First-principles data

CoHf<sub>3</sub>Sb<sub>2</sub>Zr<sub>3</sub> [P-62m] by SG4 → bulk modulus 132 GPa
Au3Ag2Zn [Cmmm] by MACE-MPA-0 (machine-learned potential) → volume 17.4 Å³ per atom
ordered Ba<sub>1.5</sub>Sr<sub>0.5</sub>GeO<sub>3</sub> [P-3m1], (10-10) biaxial strain, ε = +2% by DFT (r2SCAN) (remark: doubtful) → electron effective mass 0.98 electron masses
Al<sub>2</sub>CoZn [Cmcm] by DFT (PBEsol) → lowest optical phonon at the zone centre (negative if imaginary) 88.93 cm⁻¹
MnNi3Al2 [P4/mmm] by DFT (PBEsol) → density of states within about 0.2 eV of the Fermi level 0.540 states/eV per atom, spin polarisation near the Fermi level -21.06 %, shear modulus (Hill average) 61.57 GPa, Young's modulus (Hill average) 165.0 GPa, elastic constant C11 196.6 GPa, elastic constant C12 162.0 GPa
cubic Cl<sub>3</sub>KMn, (111) biaxial strain, ε = -2% by hybrid DFT (HSE06) (remark: doubtful) → hole mass (harmonic mean over directions) 0.990 m_e
B20 CoSi, (110) biaxial strain, ε = +1.5% by MACE-MPA-0 (machine-learned potential) → energy relative to the unstrained cell 6.774 meV/atom, mean in-plane stress, positive in tension 6.534 GPa
Fe<sub>3</sub>NiSi<sub>4</sub> [R3], at a pressure of 2.5 GPa by PBEsol+DMFT → largest lasting moment of a d shell in the paramagnet 0.398 μB, largest instantaneous moment of a d shell 1.638 μB, mass enhancement of the quasiparticles 1.526
BaMgAuSi2 [I-4m2] by r2SCAN-L → formation energy -0.44 eV per atom
Z phase (CrNNb), +1% [110] uniaxial strain by DFT (r2SCAN) → density of states within about 0.2 eV of the Fermi level 0.371 states/eV per atom, energy relative to the unstrained cell 2.114 meV/atom, uniaxial stress, positive in tension 6.148 GPa
Ge<sub>3</sub>O<sub>8</sub>Sr<sub>5</sub> [I4mm] by DFT (PBEsol) (remark: doubtful) → hole mass (harmonic mean over directions) 1.228 m_e
C<sub>2</sub>H<sub>8</sub>BrN [C2/m] by r2SCAN+D3(BJ) (remark: doubtful) → hole mass (harmonic mean over directions) 1.960 m_e
rock-salt InN [Fm-3m], (001) biaxial strain, ε = -0.8% by DFT (PBEsol) → volume 12.5 Å³ per atom; vs measured: unstrained InN (P63mc): volume = 15.39 Å³/atom (diffraction)
Ga7P4As3 [R3m] by DFT (PBEsol) → calculated band gap 0.93 eV
ordered MgS<sub>0.2</sub>Se<sub>0.2</sub>Te<sub>0.6</sub> [R3m] by DFT-LDA (remark: doubtful: it includes the strain energy of another functional's geometry) → formation energy -1.03 eV per atom
Cl<sub>3</sub>CuRb<sub>2</sub> [I4/mmm] by MACE-MPA-0 (machine-learned potential) → formation energy -1.37 eV per atom